DFT results

crystal	symmetry	expt.	theory	result
SrPb₂Te₂Se	Immm, #71	-	GLLB-SC	theoretical smallest direct gap 2.166 eV
InN (indium mononitride)	P4₂/mnm, #136	InN (P63mc): volume 15.39 Å³/atom (diffraction)	GFN1-xTB (tight binding)	volume 18.4 Å³ per atom